Computed values

[PBEsol] PbGeZrTiO6 [Pmm2]: cell volume per atom = 13 Å³/atom
[r2SCAN] rhombohedral BiSb [R3m], +4.5% biaxial strain in the (11-20) plane: cell volume per atom = 36 Å³/atom
[SevenNet-0+D3(BJ) (machine-learned potential)] rhombohedral In2GaAlO6 [R3]: cell volume per atom = 11 Å³/atom
[PET-OMat-S (machine-learned potential)] tetragonal CaHfNi2C2 [P-4m2], -2% biaxial strain in the (001) plane: cell volume per atom = 14 Å³/atom
[PBEsol] rock salt LaN, +2.4% uniaxial strain along [001]: cell volume per atom = 18 Å³/atom [measured: unstrained LaN (Fm-3m): volume = 18.30 Å³/atom (diffraction)]
[r2SCAN] rhombohedral YScAl2N4 [R-3m]: cell volume per atom = 11 Å³/atom
[PBEsol] tetragonal LaYAl2O6 [P4/mmm], -0.8% uniaxial strain along [001]: cell volume per atom = 10 Å³/atom
[SevenNet-l3i5 (machine-learned potential)] Sn2GeSiO8 [Pm], +1.5% biaxial strain in the (001) plane: cell volume per atom = 11 Å³/atom
[PET-MAD-S 1.6 (machine-learned potential)] monoclinic Ti3PtSi4 [P21/m], -1.2% uniaxial strain along [100]: cell volume per atom = 15 Å³/atom
[PBEsol] rhombohedral Mo2As2O [R-3m], -1.5% uniaxial strain along [0001]: cell volume per atom = 19 Å³/atom
[non-SCC DFTB (tight binding)] alpha-cristobalite SiO2 [P41212], +2% biaxial strain in the (110) plane: cell volume per atom = 14 Å³/atom [measured: unstrained SiO2 (P41212): volume = 14.36 Å³/atom (301 K, diffraction)]
[WC] hexagonal Li4CuAsF3 [P6/mmm], at 1.5 GPa: cell volume per atom = 12 Å³/atom
[PBE] NaBiO2 [C2/m]: cell volume per atom = 18 Å³/atom [measured: NaBiO2 (C2/c): volume = 15.60 Å³/atom (diffraction)]
[PBEsol] rhombohedral NaBiS2 [R-3m], at 1.5 GPa: cell volume per atom = 23 Å³/atom
[MACE-MPA-0 (machine-learned potential)] tetragonal Ga2Al2NSb3 [P-4m2] (remark: doubtful: it relaxed to a cell whose proportions differ from the given one's by over 8%): cell volume per atom = 24 Å³/atom
[PET-MAD-S 1.6 (machine-learned potential)] tetragonal GeWTe8 [P422]: cell volume per atom = 33 Å³/atom
[MACE-MPA-0 (machine-learned potential)] trigonal Co2AuCu3Sn6 [P312], +1.2% uniaxial strain along [11-20]: cell volume per atom = 19 Å³/atom
[PBEsol] orthorhombic HgZn2Se3 [Immm]: cell volume per atom = 20 Å³/atom
[r2SCAN] monoclinic In3AlN4 [Pm], -1% uniaxial strain along [100]: cell volume per atom = 14 Å³/atom
[MACE-MPA-0 (machine-learned potential)] trigonal SnCd3Zn2O6 [P3m1]: cell volume per atom = 16 Å³/atom
[PBE+D3(BJ)] trigonal H2CdO2 [P-3m1]: cell volume per atom = 10 Å³/atom [measured: H2CdO2 (Cm): volume = 9.85 Å³/atom (diffraction)]
[Stillinger-Weber (force field)] trigonal CdZn3S4 [P3m1], +0.75% biaxial strain in the (10-10) plane: cell volume per atom = 21 Å³/atom
[r2SCAN+D3(BJ)] gahnite (ZnAl2O4): cell volume per atom = 9 Å³/atom [measured: volume = 9.44 Å³/atom (diffraction)]
[PBEsol] rhombohedral Pb3Si3WO12 [R3]: cell volume per atom = 16 Å³/atom